| Compound | Symmetry | Case | Theory | Remark | Highest zone-center phonon [cm-1] | expt. |
|---|---|---|---|---|---|---|
| LaNbO6Pb2 | Fm-3m | - | DFT (PBEsol) | without LO-TO splitting | 828 | - |
| aluminum diboride | P6/mmm | (0001) plane strained biaxially by -4.5%, remaining dimensions unchanged | DFT (PBE) | without LO-TO splitting | 1159 | unstrained AlB2 (hexagonal AlB2-type, P6/mmm): highest zone-centre phonon = 980 cm⁻¹ (Raman scattering) |
| Hg5Se4Te | I-4m2 | - | PET-OMAD-S (machine-learned potential) | without LO-TO splitting | 162 | - |
| anti-CdCl2-type Cs2O | R-3m | - | PET-MAD-S 1.6 (machine-learned potential) | doubtful: it relaxed to a cell whose proportions differ from the given one's by over 8%; without LO-TO splitting | 259 | - |
| GeNb | Fm-3m | - | DFT (PBE) | without LO-TO splitting | 254 | - |
| vacancy-ordered double perovskite cesium tin(IV) iodide | - | under biaxial strain of +0.5% in the (110) plane | MACE-MPA-0 (machine-learned potential) | without LO-TO splitting | 148 | - |
| HfSSi | P4/nmm | (001) plane strained biaxially by +2%, remaining dimensions unchanged | DFT (PBEsol) | without LO-TO splitting | 332 | - |
| ordered In0.5Ga0.5As0.5Sb0.5 | Pmm2 | under biaxial strain of +1.5% in the (001) plane | DFT (PBEsol) | without LO-TO splitting | 217 | - |
| ordered FeSe0.25Te0.75 | P-6m2 | - | PET-OMat-S (machine-learned potential) | without LO-TO splitting | 183 | - |
| BiCd3O8 | R-3m | - | MACE-MPA-0 (machine-learned potential) | without LO-TO splitting | 484 | - |
| cubic aluminum phosphide | - | under biaxial strain of +0.75% in the (001) plane | RPBE | without LO-TO splitting | 417 | unstrained AlP (F-43m): zone-centre TO phonon = 13.2 THz, or 440.3 cm⁻¹ |
| wurtzite magnesium oxide | P63mc | (10-10) plane strained biaxially by +2%, remaining dimensions unchanged | DFT (PBE) | without LO-TO splitting | 506 | unstrained MgO (rocksalt, Fm-3m): highest zone-centre phonon = 396.5 cm⁻¹ (single crystal, 295 K, infrared reflectance) |